Simulation summary

compound; symmetry; case; theory; remark; V/N [Å3/atom]; expt.
trigonal Co2Pt; P-3m1, trigonal; -; MEAM (force field); -; 12.8; -
rhombohedral Sc4Ag2LiAl; R-3m, rhombohedral; -; GGA-PBEsol; -; 19.5; -
tetradymite-type Bi2Te2Se; R-3m; +1.5% uniaxial strain along [11-20]; HSE06+D3; -; 32.7; -
monoclinic C8H8Br4; P2_1/c, monoclinic; +1.5% biaxial strain in the (001) plane; HSE06+D3; -; 14.1; unstrained C8H8Br4 (P21/c): volume = 13.40 Å³/atom (173 K, diffraction)
MgBe2Zn3Te6; P3m1; -; GGA-PBEsol; -; 26.8; -
monoclinic La2AgAs2O; C2/m, monoclinic; -; r²SCAN; -; 22.5; -
orthorhombic YPd; Pnma, orthorhombic; -; GGA-PBEsol; doubtful; 21.5; -
tetragonal Ga4BP5; I-4m2, tetragonal; -; r²SCAN; -; 18.4; -
tetragonal FePd2Ni5; I4/mmm, tetragonal; at 1.5 GPa; GGA-PBEsol; -; 11.5; -
trigonal Li2AgF3; P-3m1, trigonal; at 3 GPa; PET-OMAD-S (machine-learned potential); -; 9.5; -
Ge2Te2Se; Cmc21; -; GGA-PBEsol; -; 25.3; -
orthorhombic Ag2CuInS4; Ama2, orthorhombic; -; r²SCAN; -; 21.9; -
cubic Li4HF3; Pm-3m, cubic; -; r²SCAN; -; 7.9; -
rhombohedral La2Co2Ga; R-3m, rhombohedral; -; MACE-MPA-0 (machine-learned potential); -; 24.2; -
trigonal Ge2CuS3; P-3m1, trigonal; -; PET-OMAD-S (machine-learned potential); -; 16.8; -
rhombohedral Pt5Pd3; R-3m, rhombohedral; -; GGA-PBEsol; -; 14.8; -
epsilon-W2C; -; -; mBEEF; -; 12.2; -
tetragonal Sr2ZrTiO6; P4/mmm, tetragonal; -; SevenNet-0 (machine-learned potential); -; 13.6; -
CsCl-type BaO; Pm-3m, cubic; -; GGA-PBEsol; -; 18.0; -
orthorhombic Eu2CuAu3Si4; C222, orthorhombic; -; PET-OMat-S (machine-learned potential); -; 18.9; -
rhombohedral BiNiO3; R3c, rhombohedral; +1% uniaxial strain along [0001]; GAM; -; 12.4; -
hexagonal V4C2InSn; P-6m2, hexagonal; -; GGA-PBEsol; -; 13.0; -
monoclinic Bi2TeSeS; C2/m, monoclinic; -; rev-vdW-DF2; -; 29.9; -
rhombohedral Ba3PtPd8; R-3m, rhombohedral; -; r²SCAN; -; 20.4; -
orthorhombic Cd4OS3; Pmn2_1, orthorhombic; -; r²SCAN; -; 22.9; -
MgTiIrAl; F-43m; -; r²SCAN; -; 15.0; -
tetragonal V5WRu4; P4/mmm, tetragonal; -; HSEsol; -; 13.1; -
cubic Cs2SiF6; Fm-3m, cubic; +2% biaxial strain in the (111) plane; HSE; -; 20.7; unstrained Cs2SiF6 (Fm-3m): volume = 19.52 Å³/atom (diffraction)
tetragonal UPSe; P4/nmm, tetragonal; -; BEEF-vdW; -; 21.6; volume = 21.30 Å³/atom (diffraction)
n = 2 Ruddlesden–Popper Sr3Ti2O7; -; -3% biaxial strain in the (110) plane; PET-OMat-S+D3(BJ) (machine-learned potential); -; 12.4; unstrained Sr3Ti2O7 (I4/mmm): volume = 12.92 Å³/atom (diffraction)
monoclinic Ge4Sn4S2Te5Se; P2/m, monoclinic; +3% biaxial strain in the (001) plane; SOGGA; -; 25.9; -
trigonal InAlAs2; P3m1, trigonal; -2% biaxial strain in the (11-20) plane; r²SCAN; -; 24.9; -